AgIn4AlSe8 (space group P-42m) | MACE-MPA-0+D3(BJ) (machine-learned potential) | lowest optical phonon at the zone centre (negative if imaginary): 35.00 cm⁻¹
K2MnGeF6 (space group R-3, No. 148), +2% biaxial (0001) strain at constant perpendicular cell length | HSE06 | largest spin moment on one atom: 4.641 μB | energy relative to the unstrained cell: 4.566 meV/atom | mean in-plane stress, positive in tension: 2.588 GPa
GaScIn2N4 (space group I-4m2, No. 119) | PET-OMAD-S (machine-learned potential) | formation energy: -0.42 eV/atom
MoSbF6 (space group R-3) | PBEsol+DMFT | largest lasting moment of a d shell in the paramagnet: 2.884 μB | largest instantaneous moment of a d shell: 2.975 μB
ordered Mg0.5Zn0.5O (space group I-42d, No. 122), ε_biax = -0.75% in the (001) plane | r2SCAN-L (remark: doubtful) | hole mass (harmonic mean over directions): 0.992 m_e
Zr2PtIr3Si4 (space group P-4m2, No. 115), fixed Zr2PtNi3Si4 cell | SCAN | density of states within about 0.2 eV of the Fermi level: 0.317 states/eV per atom
C3S8 (space group P-1, No. 2), 1 GPa | MACE-MPA-0+D3(BJ) (machine-learned potential) (remark: without LO-TO splitting) | highest zone-center phonon frequency: 1403 cm-1
Sc6MnAs2 (space group P-62m) | r2SCAN+rVV10 | density of states within about 0.2 eV of the Fermi level: 0.665 states/eV per atom
La4InTe2S (space group I4/mmm, No. 139) | HSE06 (remark: doubtful: it includes the strain energy of another functional's geometry) | formation energy: -1.60 eV/atom
MgMn2C (space group R3m, No. 160) | PBEsol | elastic constant C12: 6.12 GPa | elastic constant C13: 64.67 GPa | elastic constant C33: 228.4 GPa | elastic constant C44: 64.51 GPa | largest spin moment on one atom: 1.869 μB | Poisson's ratio (Hill average): 0.191
MoP (space group P63/mmc, No. 194) | r²SCAN | formation energy: -0.65 eV/atom
ZrO2 (space group Pnma, No. 62) | PBEsol | mean electron effective mass: 0.74 m_e
NbW2Mo4 (space group C2/m) | PET-MAD-S 1.6 (machine-learned potential) (remark: without LO-TO splitting) | highest zone-center phonon frequency: 217 cm-1
Ta3TiC4 (space group Pm-3m, No. 221) | MS2 | density of states within about 0.2 eV of the Fermi level: 0.287 states/eV per atom
Ta2O5 (space group C2/m) | DD-r2SCANH | calculated band gap: 5.97 eV; vs lab value: Ta2O5 (phase not stated): band gap 4.0 eV
ZrV2N (space group P4/nmm, No. 129) | vdW-DF2 | density of states within about 0.2 eV of the Fermi level: 0.945 states/eV per atom
LiAlO2 (space group I-42d, No. 122) | MACE-MPA-0 (machine-learned potential) | volume: 10.5 Å³/atom; vs lab value: LiAlO2 (P41212): volume 10.52 Å³/atom (diffraction)
FeCo7 (space group Cmmm, No. 65) | MEAM (force field) (remark: without LO-TO splitting) | highest zone-center phonon frequency: 302 cm-1
K2AgAuCl5F (space group Fmm2, No. 42) | HSE06 | density: 3.490 g/cm³ | mean distance to the nearest neighbour: 2.497 Å | lattice constant a: 10.21 Å | lattice constant b: 11.25 Å | lattice constant c: 9.597 Å | mean distance from the K site to its 12 nearest neighbours: 3.682 Å
Fe5Co2Ni (space group Cmm2, No. 35) | LDA (remark: doubtful: it includes the strain energy of another functional's geometry) | formation energy: 0.06 eV/atom
C2H7N3O2 (space group P-1) | rVV10 (remark: doubtful: two programs disagree under rVV10) | hole mass (harmonic mean over directions): 3.943 m_e
Ti6MoCo5 (space group Immm, No. 71) | EAM (force field) | shear modulus (Hill average): 34.25 GPa | Young's modulus (Hill average): 94.29 GPa | Poisson's ratio (Hill average): 0.377 | longitudinal speed of sound in a polycrystal: 5.215 km/s | transverse speed of sound in a polycrystal: 2.320 km/s | elastic Debye temperature: 317.9 K
W2Ir4CuNi (space group P4/nmm) | r²SCAN | density: 18.79 g/cm³ | mean distance to the nearest neighbour: 2.674 Å | lattice constant a: 3.892 Å | lattice constant c: 14.69 Å | mean distance from the Ir site to its 12 nearest neighbours: 2.701 Å
V2CrFe (space group Fm-3m, No. 225), applied [110]–[001] shear of +4.5% | r²SCAN | mean distance to the nearest neighbour: 2.427 Å | shortest distance from V to its first shell of neighbours: 2.425 Å | longest distance from V to its first shell of neighbours: 2.537 Å
MnRuZn4 (space group Immm, No. 71) | r²SCAN (remark: not the ground state) | density of states within about 0.2 eV of the Fermi level: 0.344 states/eV per atom | spin polarisation near the Fermi level: -10.89 % | shear modulus (Hill average): 72.63 GPa | Young's modulus (Hill average): 184.8 GPa | largest spin moment on one atom: 4.024 μB | Poisson's ratio (Hill average): 0.272
NbNi5 (space group F-43m, No. 216), 3 GPa | PBEsol | density of states within about 0.2 eV of the Fermi level: 0.744 states/eV per atom
PuPt2 (space group Fd-3m) | LDA | formation energy: -0.87 eV/atom; vs lab value: formation enthalpy -190 kJ/mol (298 K, Knudsen effusion mass spectrometry)
Ni2CuIn5 (space group Imm2, No. 44) | r²SCAN | longest distance from In to its first shell of neighbours: 3.312 Å
CsK2F3 (space group P-3m1, No. 164) | GW (G0W0 from r2SCAN) | calculated band gap: 9.32 eV
In4Ga2P3As3 (space group P-4m2, No. 115) | SG4 | formation energy: -0.18 eV/atom
ordered Cd0.375Zn0.625Te (space group R3m, No. 160), 6 GPa | r²SCAN | change in volume: -9.909 %
Co3AgCu4 (space group P2/m, No. 10) | PET-OMat-S (machine-learned potential) (remark: without LO-TO splitting) | highest zone-center phonon frequency: 271 cm-1